Calculated properties

[TASK] MgZnSiAl2 [I4mm]: calculated band gap = 0.00 eV
[SCAN+rVV10] Mg4RhHg2Ag [R-3m]: calculated band gap = 0.00 eV
[mBJ] Ga4Al4P5As3 [Pmm2]: calculated band gap = 2.18 eV
[DD-RSH-CAM] C6H4BrNO [P21], under 1 GPa: calculated band gap = 3.83 eV
[hybrid DFT (HSE06)] Pb2ZnS2Se [Cmc21]: calculated band gap = 1.60 eV
[PBEsol+DMFT] MgCdCo2Te4 [I-4m2]: calculated band gap = 0.00 eV
[HSE06+D3] GeBr4 [I-42m], at 3 GPa: calculated band gap = 3.94 eV
[HSE06+D3(BJ)] ordered Hf0.25Ti0.75S2 [R-3m]: calculated band gap = 0.78 eV
[DFT (LDA)] Li2CsAsI6 [R-3]: calculated band gap = 2.53 eV
[DFT (PBEsol)] Co4PtPd2Ni3 [P4mm]: calculated band gap = 0.00 eV
[hybrid DFT (HSE06)] In5P3As2 [C2]: calculated band gap = 0.98 eV [expt.: In5P3As2 (alloy, F-43m): band gap = 0.93 eV (film, 4 K, photoluminescence)]
[LDA (VWN)] HfNi2Al5 [I4/mmm]: calculated band gap = 0.00 eV
[DFT (r2SCAN)] ZnO2 [P42/mnm]: calculated band gap = 0.00 eV [expt.: ZnO2 (Pa-3): band gap = 4.5 eV (nanostructure, optical measurement)]
[hybrid DFT (HSE06)] BeMg4Se5 [I-4]: calculated band gap = 3.76 eV
[DFT (r2SCAN)] CuAu-ordered In0.5Al0.5As, under 2 GPa: calculated band gap = 1.39 eV
[DFT (PBEsol)] TiNi3 [Fm-3m]: calculated band gap = 0.00 eV
[SCAN+rVV10] Hf4TiBN4 [I4/m]: calculated band gap = 0.00 eV
[DFT (r2SCAN)] Y3TaO7 [Cmcm], +6.75% shear strain between [001] and [100]: calculated band gap = 3.87 eV
[hybrid DFT (HSE06)] Ca2Au3Ga [R-3m]: calculated band gap = 0.00 eV
[Hartree-Fock] K4WO5 [I4], -1% biaxial strain in the (110) plane (remark: doubtful: the cells may differ in a second way, such as a distortion that only some of them made, so their differences needn't come from the stated change): calculated band gap = 12.03 eV
[HSE12] V2CrCo9 [P4/mmm]: calculated band gap = 0.00 eV
[DFT (LDA)] HfZr2TiO8 [C222], (010) biaxial strain, ε = -3%: calculated band gap = 3.32 eV
[hybrid DFT (HSE06)] BeCd5Te6 [P3m1]: calculated band gap = 1.69 eV
[hybrid DFT (HSE06)] TaMnAl2 [P4/mmm], on the lattice of VMnAl2: calculated band gap = 0.00 eV
[rev-vdW-DF2] TaRu5CoAl5 [I-4m2]: calculated band gap = 0.00 eV
[DD-r2SCANH] C7H5BrO2 [P21]: calculated band gap = 4.49 eV
[GW (G0W0@r2SCAN)] Ga3Al3Sb2PAs3 [Cm], ε_[100] = -1.5%, uniaxial: calculated band gap = 1.41 eV
[DFT (LDA)] Pb4GeSe3Te2 [R-3m]: calculated band gap = 0.28 eV
[sX-LDA] MgSnSi2O7 [C2]: calculated band gap = 5.27 eV
[optB88-vdW] BaTiSe3 [P3m1], under +1.5% shear between [0001] and [11-20]: calculated band gap = 0.46 eV [expt.: unstrained BaTiSe3 (P31c): band gap = 0.2 eV (lowest absorption edge in polarised infrared transmission)]
[PBEsol+DMFT] CdMnO3 [I4/mcm] (remark: not the ground state): calculated band gap = 1.39 eV
[PBEsol+DMFT] MgCuZn2Se4 [I-42m]: calculated band gap = 0.00 eV